r2SCAN+U run on O3-type sodium ferrite finished: highest magnetic moment on any atom = 4.03 Bohr magnetons, saturation magnetic polarisation Js = 0.00 T, lowest energy among non-FM spin configurations, referenced to FM = -1 meV per magnetic atom [measured: saturation moment per atom 1.25 μB (in a saturating field, pulsed-field magnetization to 25 T); NaFeO2 (β, Pna21): ordered moment 4.2 μB (for Fe, 290 K)]
the study of doping limits (r2SCAN+rVV10, against HSE06's band edges) run on barium magnesium antimonide (BaMg2Sb2) in No. 164 finished: VBM-referenced Fermi energy at the hole-doping limit = -0.14 eV, E_CBM − E_pin for n-type doping = -0.55 eV
r²SCAN run on sodium yttrium titanium oxide (NaYTiO4) in No. 62 finished: density = 3.74 g/cm³, atomization energy per atom = 6.30 eV/atom
r²SCAN run on KBaCa2Sb2F in No. 107 finished: density = 4.00 g/cm³, ΔE vs. competing phases = 7 meV/atom, atomization energy per atom = 3.66 eV/atom
GGA-PBE run on surface of HO-Si-Si-Br dimer units finished: energy cost of strain and steric crowding = 0.03 eV per dimer, ionisation energy I = 5.38 eV
r²SCAN run on intermetallic Ba2ScRh3 in No. 166 finished: ΔHf = -0.32 eV/atom
r2SCAN+rVV10 run on lanthanum hafnium telluride (La2HfTe5) in No. 12 finished: ΔHf = -1.49 eV/atom
r2SCAN+rVV10 run on lithium lead chloride (Li2PbCl6) in No. 148 finished: net magnetic moment μ = 0.00 μB per atom
VASP (PBE) run on 1.4 µm, 1×10¹⁵ cm⁻³ doped Ga2AsP layer finished: reverse breakdown voltage = 47.7 V, log10 of the tunneling current density at breakdown = -9.78 A/cm², electron ionization threshold energy = 2.55 eV, electron drift velocity at the breakdown field = 0.629 10⁷ cm/s, electric field for a hole ionisation coefficient of 10⁴ cm⁻¹ = 0.343 MV/cm
r²SCAN run on zirconium tin carbide MAX phase, H at an interstitial site finished: E_bind (single H interstitial) = -0.36 eV, volume occupied by a single inserted H atom = 0.8 Å³, net spin moment change of the simulation cell after inserting one hydrogen atom = 0.00 Bohr magnetons
GGA-PBE run on cesium ruthenium germanide (CsRuGe) in No. 129 finished: net magnetic moment μ = 0.00 μB per atom
r²SCAN run on KYSiS4 in No. 4 finished: volume = 25.3 Å^3/atom
VASP (PBEsol with hybrid band edges) run on GaP, doped with 10^16.9 cm⁻³ Zn, grown at 650 °C with anion share 0.5 finished: log₁₀ of the hole density in cm⁻³ = 16.88, log₁₀ of the concentration of compensating charges in cm⁻³ = 12.84, supersaturation Δμ = -0.661 eV
PBEsol against the same mixture run on beryllium indium fluoride (BeInF3) in No. 62, compare: mixture finished: PBEsol decomposition energy ΔE_decomp (compound minus competing-phase mixture) = 15 meV/atom
GGA-PBE run on intermetallic Th3Sn(110) in No. 221 finished: surface energy σ = 1.17 J/m²
VASP (PBEsol) run on Cu2O containing 10^19.6 Zn atoms/cm³, grown at 550 °C and anion richness 1 (0 = anion-poor, 1 = anion-rich) (remark: in holes, at the solubility limit) finished: log10 of the maximum achievable doping in cm⁻³ = 19.87